compound  space group  functional  volume per atom [Å³ per atom]  expt.
monoclinic CoCr2Se4  #12  DFT (r2SCAN)  19.0  -
rhombohedral Ba3Er4O9  #155  r2SCANh  16.5  Ba3Er4O9 (R3): volume = 16.76 Å³/atom (diffraction)
orthorhombic Pd5Al2  #72  DFT (r2SCAN)  14.7  -
chalcopyrite MgSnP2  -  hybrid DFT (HSE06)  24.9  -
trigonal Ga4Cr2O9  #165  r2SCAN+U  9.7  -
orthorhombic Pr3Rh2Sn7  #65  DFT (r2SCAN)  25.2  -
Zr5Al3  I4/mcm  DFT (r2SCAN)  20.7  -
Heusler Pd2HfIn  -  DFT (LDA)  16.7  -
tetragonal MgHg4S5  #119  r2SCAN+rVV10  24.9  -
Aurivillius-phase SrBi2Ta2O9  Cmc21  r2SCAN+rVV10  13.6  volume = 13.63 Å³/atom (diffraction)
tetragonal RbAu4Bi4  #137  r2SCAN+rVV10  28.0  -
Hf2CBi  P63/mmc  DFT (r2SCAN)  18.1  -
delta-WN  -  DFT-PBEsol  10.1  volume = 10.23 Å³/atom (diffraction)
tetragonal LaCuOTe  #129  r2SCAN+rVV10  20.1  -
hcp Sc  P63/mmc  r2SCAN+rVV10  24.8  volume = 24.97 Å³/atom (diffraction)
tetragonal ScMgSn  #139  DFT (r2SCAN)  22.9  -